First-principles data

crystal  space group  case  functional  remark  result  measured
TaW4Mo3  No. 65  +2% [010] uniaxial strain  r2SCAN meta-GGA  -  volume 16 Å³ per atom  -
silver chromium disulfide  No. 12  -  MACE-MPA-0 (machine-learned potential)  doubtful  volume 20 Å³ per atom  AgCrS2 (R3m): volume = 18.11 Å³/atom (diffraction)
Rb2CrTlF6  No. 225  -  vdW-DF-cx  -  magnetic moment 0.3 μB per atom  -
Ga4PAs2Sb  No. 156  -  HSE06 hybrid DFT  doubtful: the step to a band edge, which was taken from another method's bands, may not hold here  calculated smallest direct gap 0.316 eV  -
CuLaO2  No. 166  -  SevenNet-0+D3(BJ) (machine-learned potential)  doubtful: it relaxed to a cell whose proportions differ from the given one's by over 8%  volume 13 Å³ per atom  -
TaW  No. 74  -  GGA-PBE  -  bulk modulus 246 GPa  -
face-centered cubic tantalum metal  -  -  EAM (force field)  -  energy relative to the bcc structure 134.1 meV/atom  -
AuHgPb8  No. 21  -  GGA-PBE  -  lattice constant a 7.145 Å; lattice constant b 12.19 Å; lattice constant c 7.154 Å; density 10.95 g/cm³; mean distance to the nearest neighbour 3.019 Å  -
lead monoxide  -  two-dimensional crystal, uniaxially strained by +2% along a shortest lattice vector, transverse dimensions unchanged  r2SCAN meta-GGA  -  energy relative to the unstrained cell 1.978 meV/atom; uniaxial stress, positive in tension 1.120 N/m  -
GaSbP2  No. 115  constrained to the GaAlP2 lattice  PBE+D3(BJ)  without LO-TO splitting  highest zone-center phonon 397 cm⁻¹  -
TaTiSiGe  No. 6  -  LAK  -  density of states within about 0.2 eV of the Fermi level 0.500 states/eV per atom  -
Ag5CuGaSn  Pmm2  -  WC  -  density of states within about 0.2 eV of the Fermi level 0.272 states/eV per atom  -
Ni3TeO6-type ScMn2SbO6  -  -  DFT-LDA  not the ground state  largest spin moment on one atom 4.754 μB  ordered moment = 4.62 μB (for Mn, 4 K, neutron powder diffraction)
Ir7GeSi  No. 156  -  MACE-MPA-0 (machine-learned potential)  -  shear modulus (Hill average) 58.08 GPa; Young's modulus (Hill average) 162.3 GPa; elastic constant C11 428.4 GPa; elastic constant C12 317.4 GPa; elastic constant C13 207.1 GPa; elastic constant C33 249.7 GPa  -
MgSn5Se6  No. 35  -  HSE06 hybrid DFT  -  calculated band gap 0.0 eV  -
KLiTa2O6  No. 146  +3% [0001] uniaxial strain  GGA-PBEsol  -  lattice constant a 5.514 Å; lattice constant c 14.31 Å; density 6.664 g/cm³; mean distance to the nearest neighbour 2.011 Å; shortest distance from Ta to its first shell of neighbours 1.909 Å; longest distance from Ta to its first shell of neighbours 2.108 Å  -
2H-molybdenum ditelluride  No. 194  +3.6% [1-100] uniaxial strain  vdW-DF-cx  -  volume 26 Å³ per atom  unstrained MoTe2 (P63/mmc): volume = 24.96 Å³/atom (diffraction)
YErV2O8  No. 82  -  MACE-MPA-0+D3(BJ) (machine-learned potential)  -  bulk modulus 146 GPa  -
LiCuSn  No. 194  -  GGA-PBEsol  -  density 6.390 g/cm³; mean distance to the nearest neighbour 2.668 Å; lattice constant a 4.461 Å; lattice constant c 5.705 Å; mean distance from the Li site to its 14 nearest neighbours 2.931 Å  -
thortveitite-type Mg2As2O7  C2/m  +1.6% uniaxial strain along [100]  HSE06@PBE  -  calculated smallest direct gap 5.126 eV  -
NaTlZn2F6  Pmm2  -  SevenNet-0 (machine-learned potential)  -  formation energy -2.3 eV per atom  -
LiNbO3  P4mm  -  HSE06 hybrid DFT  -  calculated smallest direct gap 3.980 eV  LiNbO3 (R3c): smallest direct gap = 4.0 eV (single crystal, 298 K, direct transition)
MnFeC2O6  No. 148  (0001) biaxial strain, ε = +3%  PBEsol+U  -  largest spin moment on one atom 4.667 μB  -
Au2ZnO4  No. 141  -  r2SCAN meta-GGA  -  formation energy -0.5 eV per atom  -
InGa3Al2As6  P3m1  -  GW (G0W0 from PBE)  -  calculated band gap 1.0 eV  -
BaSrHf2O6  No. 44  at a pressure of 5 GPa  r2SCAN meta-GGA  -  lattice constant a 5.797 Å; lattice constant b 8.159 Å; lattice constant c 5.816 Å; density 8.185 g/cm³; mean distance to the nearest neighbour 2.171 Å; shortest distance from Ba to its first shell of neighbours 2.649 Å  -
wurtzite silicon carbide  -  -1.5% [11-20] uniaxial strain  DFT-LDA  without LO-TO splitting  highest zone-center phonon 853 cm⁻¹  unstrained SiC (3-layer polytype, F-43m): highest zone-centre phonon = 795 cm⁻¹ (Raman)
TiNbSi2  No. 47  -  DFT-LDA  without LO-TO splitting  highest zone-center phonon 407 cm⁻¹  -
In2Ga2S3Se  No. 156  (0001) biaxial strain, ε = +0.5%  HSE06@PBE  -  calculated smallest direct gap 1.497 eV  -
Mg2SnGeN4  No. 7  under biaxial strain of +1.5% in the (100) plane, other dimensions fixed  GGA-PBE  -  hole mass (harmonic mean over directions) 0.493 m_e; energy relative to the unstrained cell 5.597 meV/atom; mean in-plane stress, positive in tension 4.561 GPa  -
Pb4HgSnTe6  No. 164  -  GGA-PBE  -  volume 34 Å³ per atom  -
Ba2YCu3O8  P4/mmm  -  WC  -  density of states within about 0.4 eV of the Fermi level 0.493 states/eV per atom  -